DFT (LDA) predicts that a (110)-oriented surface of Sc5Pd4Pt5ZnSn4 [I-4, tetragonal] has a work function of 4.2 eV. r2SCAN+U gives Ca7Cu8NiO16 [Amm2, orthorhombic] a formation energy of -1.9 eV per atom. DFT-r2SCAN gives Y6O6(CN2)2Se [P-3m1, trigonal] a shear modulus of 31 GPa and a Young's modulus of 87 GPa. DFT-r2SCAN predicts that CsAlW2O8 [Cmcm, orthorhombic] has an electronic permittivity by r2SCAN of 3.72. r2SCAN+U gives NiO2 [I4_1/amd, tetragonal] a magnetic moment of 0.0 μB per atom. DFT-r2SCAN predicts that a (10-10)-oriented surface of MgO [P6_3/mmc, hexagonal] has an adsorption energy of whole H2 in r2SCAN of -0.08 eV. DFT-HSE06 predicts that CsK3Si2As4 [C2/m, monoclinic] has a calculated band gap of 1.7 eV. DFT-r2SCAN predicts that a (151)-oriented surface of HfTaB3 [Cmcm, orthorhombic] has a work function of 4.0 eV. DFT-r2SCAN predicts that Hf5GaGe3 [P63/mcm] has a shear modulus of 85 GPa and a Young's modulus of 211 GPa. DFT-r2SCAN predicts that Gd2MgHfO6 [P2_1/m, monoclinic] has a largest atomic moment of 6.85 μB, a magnetisation of 0.00 T and a lead of parallel spins over the best other order of -2 meV per magnetic atom. Measurements on RbTaO3 (C2/m) find a volume of 16.53 Å³/atom (diffraction). DFT-PBEsol predicts that perovskite-type RbTaO3 has a volume of 13 Å³ per atom. r2SCAN+rVV10 gives Ba2Pa2O7 [Fd-3m, cubic] a shear modulus of 55 GPa and a Young's modulus of 144 GPa. DFT-r2SCAN predicts that a neutral N vacancy in TiW7Si13N28 [R3] has a change of the net moment by a vacancy of 1 μB. DFT-r2SCAN predicts that the (001) surface of MgSiO3 [Pmma] has a surface energy of 0.3 J/m². DFT-r2SCAN predicts that a (01-15)-oriented surface of Hf2W3Al [R-3m, rhombohedral] has a work function of 4.2 eV. DFT-r2SCAN gives a (10-12)-oriented surface of Al3NbN4 [P6_3/mmc, hexagonal] a surface energy of 2.5 J/m². DFT-r2SCAN gives Ca6In2NF [Fm-3m, cubic] (remark: the magnetic order is undecided) a magnetic moment of 0.1 μB per atom. DFT-r2SCAN predicts that a (001)-oriented surface of Nd7Ni6In2Sn [Amm2, orthorhombic] has an adsorption energy of whole N2 in r2SCAN of -1.92 eV. r2SCAN0 predicts that Ba26TmO26N [Imm2] (remark: 4f moments left out) has a magnetic moment of 0.0 μB per atom. DFT-HSE06 predicts that Ruddlesden–Popper Ba3Sn2O7 has a calculated least direct gap of 3.95 eV, a calculated band gap with spin-orbit coupling of 3.61 eV, a density of 6.86 g/cm³ and an energy above competing phases of -1 meV/atom. DFT-r2SCAN predicts that Pt11Ge6 [C222, orthorhombic] has a density of 14.60 g/cm³, an energy above competing phases of 50 meV/atom, a cohesive energy of 5.43 eV/atom and a states at Fermi level of 0.34 per eV per atom. r2SCAN+rVV10 gives LiZnGaSi3S3 [Pmc2_1, orthorhombic] a calculated band gap of 0.7 eV. DFT-r2SCAN predicts that NaTa6C6 [I4/mmm] has a shear modulus of 116 GPa and a Young's modulus of 288 GPa. DFT-r2SCAN gives VNi12CuZn2 [P4/mmm, tetragonal] a formation energy of -0.1 eV per atom. r2SCAN+rVV10 predicts that Cu2ZnSiS4 [C2/m, monoclinic] has a bulk modulus of 53 GPa. DFT-r2SCAN gives Er2Rh9B6 [P6/mmm, hexagonal] a formation energy of -0.7 eV per atom. DFT-r2SCAN gives BaSr3Ag4 [Pm, monoclinic] a formation energy of -0.3 eV per atom. a learned potential, on a structure that the potential relaxed and DFT didn't predicts that RbTcO3 [Pm-3m, cubic] has a volume by a learned potential, on a structure that it relaxed and DFT didn't of 11.96 Å³ per atom, a formation energy by a learned potential, on a structure that it relaxed and DFT didn't of -1.610 eV per atom and an energy above rivals by a learned potential, on a structure that it relaxed and DFT didn't of 79 meV per atom. Measurements on CsOH (Cmcm) find a formation enthalpy of -416.2 kJ/mol (298.15 K). DFT-r2SCAN gives CsOH [Cmc2_1, orthorhombic] a formation energy of -1.4 eV per atom. DFT-r2SCAN gives Cu2Nb8O21 [C2/m, monoclinic] a shear modulus of 87 GPa and a Young's modulus of 231 GPa. r2SCAN+rVV10 predicts that alacranite (As8S9) has a calculated band gap of 1.9 eV. DFT-r2SCAN gives Al7CrO12 [R-3, rhombohedral] a largest atomic moment of 2.39 μB, a magnetisation of 0.00 T and a lead of parallel spins over the best other order of -2 meV per magnetic atom.